Computed values

Compound	Space group	System	Theory	Remark	Result	measured
NiCu3Ca2As4	P-4m2, tetragonal	neutral antisite copper on the calcium sublattice, 30-atom supercell, elemental reference states	PET-OMAD-S (machine-learned potential)	-	formation energy 3.58 eV	-
Al3Ga3PSb5	Pmm2, orthorhombic	tin at the antimony position (site 4 of 5), 1 out of 10	PBEsol	doubtful	net spin moment of the cell 0.105 μB; largest spin moment on one atom 0.015 μB	-
RhCo2Ni	I4/mmm	(100) surface, 3.6 Å film	vdW-DF2	-	net magnetic moment 1.38 μB/atom	-
NbVC	C2/m	(010) surface, 4.5 Å film	r²SCAN+D3(BJ)-ATM	-	work function 3.52 eV	-
AgLiCs2Br4	P4mm, tetragonal	-	r²SCAN	-	calculated band gap 2.62 eV	-
quartz (SiO2)	P3_221, trigonal	(0001) surface plane, 5.5 Å thick	HSE06@PBE	-	calculated smallest direct gap 5.616 eV	bulk SiO2 (P42/mnm): optical gap 8.75 eV (single crystal, 290 K, optical absorption threshold)
TaZrC	P2/m, monoclinic	-	RPA@r²SCAN	-	energy of mixing from Zr2C and Ta2C in the P-3m1 structure 43.67 meV/atom	-
Mg2Ba2Sb2O	P6_3/mmc, hexagonal	neutral oxygen vacancy, calculated in a cell of 42 atoms	r²SCAN	doubtful	calculated widest gap near the Fermi level 0.530 eV	-